Simulation summary

When AlBiGaScO$_6$ [R3] is calculated with GGA-PBEsol, the average volume per atom is 11.0 Å^3/atom. When InGdO$_3$ [C2/m] is calculated with GGA-PBE, the average volume per atom is 15.0 Å^3/atom. Measurements on InGdO3 (P63cm) find a volume of 14.27 Å³/atom (273 K, diffraction). We ran GGA-PBEsol on Ti$_3$HfO$_8$ [Immm] and found that its average volume per atom is 10.9 Å^3/atom. We ran GGA-PBE on TaTe$_4$ [P4/mcc] and found that its average volume per atom is 30.2 Å^3/atom. Experimentally, TaTe4 (P4cc) has a volume of 28.89 Å³/atom (diffraction). We ran PET-OMat-S (machine-learned potential) on SiGe [Imm2] and found that its average volume per atom is 21.9 Å^3/atom. When Ga$_5$P$_2$As$_3$ [R3m] is calculated with GGA-PBE, the average volume per atom is 22.5 Å^3/atom. We ran PBE+D3(BJ) on MoReS2Se2 [Cm] and found that its average volume per atom is 18.3 Å^3/atom. When NiPt$_2$Pd$_3$Si$_2$Ge [Pm] is calculated with r²SCAN, the average volume per atom is 14.1 Å^3/atom.